LiMnVF6 (P42nm): calculated and measured properties

Volume. Calculations give 12.05 Å³/atom with PBE, 12.29 Å³/atom with PET-OMat-S (machine-learned potential), 12.61 Å³/atom with MACE-MPA-0 (machine-learned potential), 11.77 Å³/atom with HSE06, 11.45 Å³/atom with PBEsol, 11.46 Å³/atom with r2SCAN, 11.39 Å³/atom with r2SCAN+rVV10 and 11.65 Å³/atom with r2SCAN+U. Measurements give 11.72 Å³/atom (293 K, diffraction).

Lattice constant a. Calculations give 4.694 Å with r2SCAN. Experiment gives 4.735 Å (293 K, diffraction).

Lattice constant c. Calculations give 9.359 Å with r2SCAN. In the lab it is 9.41 Å (293 K, diffraction).